First-principles data

Compound & Space group & System & Method & Remark & Result & experimental value \\
\hline
CrAu$_4$ & C2/m & +3% isotropic strain within the (001) plane & GGA-PBEsol & - & lattice constant a 9.337 Å; lattice constant b 4.097 Å; lattice constant c 6.445 Å; density 16.56 g/cm³; mean distance to the nearest neighbour 2.802 Å; shortest distance from Cr to its first shell of neighbours 2.798 Å & - \\
YSc$_4$GaN$_6$ & P-3m1 & - & r²SCAN & - & elastic Debye temperature 728.7 K & - \\
AgBTe$_2$ & C2/m & - & r²SCAN & - & mean distance from the Te site to its first shell of neighbours 2.302 Å & - \\
In2Ga3AlP2As4 & P1 & - & MACE-MPA-0 (machine-learned potential) & - & shear modulus (Hill average) 30.26 GPa; Young's modulus (Hill average) 78.57 GPa; highest zone-centre vibration of the computed cell 363.0 cm⁻¹; energy of mixing from Ga5AlP2As4 and In5AlP2As4 in the R3 structure 16.77 meV/atom; Poisson's ratio (Hill average) 0.298; Vickers hardness (empirical estimate) 4.569 GPa & - \\
alpha-cristobalite GeO2 & P41212 & +1% biaxial strain in the (110) plane & r²SCAN & - & lattice constant a 4.994 Å; lattice constant c 7.185 Å; density 3.879 g/cm³; mean distance to the nearest neighbour 1.745 Å; shortest distance from Ge to its first shell of neighbours 1.745 Å; longest distance from Ge to its first shell of neighbours 1.746 Å & unstrained GeO2 (α, tetragonal, P42/mnm): density 6.239 g/cm³ (293 K); unstrained GeO2 (α-cristobalite type, P41212): a = 4.99, c = 7.06 Å \\
epsilon-Fe$_3$N & - & - & HSE & doubtful & volume 11.3 Å³ per atom & volume 10.58 Å³/atom (diffraction) \\
YPb$_2$SbO$_6$ & C2/m & - & GGA-PBEsol & - & calculated smallest direct gap 2.334 eV & - \\
NbRhAg$_2$ & P4/mmm & lattice fixed to that of NbRhCo$_2$ & GGA-PBEsol & - & elastic constant C44 254.1 GPa & - \\
TiAuNiAl & F-43m & - & r²SCAN & - & density of states within about 0.2 eV of the Fermi level 0.610 states/eV per atom; mean Fermi velocity 4.008 10⁵ m/s; Drude plasma energy (mean over directions) 4.499 eV; resistivity times mean free path, ρλ (mean over directions) 11.19 10⁻¹⁶ Ω m² & - \\
theta-Al2O3 & C2/m & +1.6% uniaxial strain along [100] & rigid-ion Morse (force field) & - & energy relative to the unstrained cell 1.037 meV/atom; uniaxial stress, positive in tension 2.353 GPa & - \\
Li$_2$PtO$_3$ & C2/m & at 10 GPa & HSE & - & calculated band gap 3.93 eV & Li2PtO3 (C2/m) at ambient pressure: band gap 2.3 eV (UV-visible reflectance) \\
ordered Hg$_{0.25}$Zn$_{0.75}$Te$_{0.25}$Se$_{0.75}$ & Pm & - & PET-MAD-S 1.6 (machine-learned potential) & - & formation energy -0.64 eV per atom & - \\
Cs2NaIrO6 & Fm-3m & - & BLYP & - & calculated band gap 0.64 eV & - \\
η-Ti$_3$N$_2$ & - & at 5 GPa & GGA-PBEsol & - & volume 10.7 Å³ per atom & - \\
PdAu2Zn2 & R-3m & -1.5% biaxial strain in the (0001) plane, other dimensions held & MACE-MPA-0 (machine-learned potential) & - & lowest optical phonon at the zone centre (negative if imaginary) 88.80 cm⁻¹ & - \\
RhAl & P4/mmm & lattice fixed to that of AgAl & PBEsol+DMFT & - & largest lasting moment of a d shell in the paramagnet 0.083 μB; largest instantaneous moment of a d shell 1.202 μB; mass enhancement of the quasiparticles 1.173 & - \\